Simulation summary

PBE+D3 gives zincblende GaAs (F-43m, cubic) a calculated largest Eg near the Fermi energy of 0.378 eV and a calculated HOMO-LUMO gap of 0.378 eV. When it is measured, the band gap is 1.42 eV (sphalerite, 298 K).
GGA-PBEsol gives BeZnO2 (P3m1, trigonal) a calculated largest Eg near the Fermi energy of 2.063 eV and a calculated HOMO-LUMO gap of 2.063 eV.
HSE06@PBE predicts that Ba substituting for Sr in SrBe3O4 (P-62c) (1 in 6) has a calculated largest Eg near the Fermi energy of 5.675 eV and a calculated HOMO-LUMO gap of 5.675 eV.
LDA gives NaGe3P3 (Pmc21, orthorhombic) a calculated largest Eg near the Fermi energy of 1.048 eV and a calculated HOMO-LUMO gap of 1.048 eV. In the lab, it shows a band gap of 2.06 eV (powder, diffuse reflectance).
HSE06@PBE predicts that a neutral vacancy on the O sublattice (VO) (site 2 of 3) in ZnSe2O5 (Pbcn, orthorhombic) (calculated in a cell of 32 atoms) has a calculated largest Eg near the Fermi energy of 2.827 eV and a calculated HOMO-LUMO gap of 2.827 eV.
GGA-PBE predicts that an Y atom occupying a Zr lattice site (YZr) in ZrTiO4 (I-4m2, tetragonal) (1 of 5 replaced) has a calculated largest Eg near the Fermi energy of 2.306 eV and a calculated HOMO-LUMO gap of 0.000 eV. As measured, undoped ZrTiO4 (alloy, Pbcn) has a band gap of 3.65 eV (diffuse reflectance at room temperature).
PBE+D3(BJ) gives HfPtS2Se2 (Pm, monoclinic) a calculated largest Eg near the Fermi energy of 0.425 eV and a calculated HOMO-LUMO gap of 0.425 eV.
GGA-PBEsol predicts that a two-dimensional crystal of WMoS4 has a calculated largest Eg near the Fermi energy of 1.819 eV and a calculated HOMO-LUMO gap of 1.819 eV.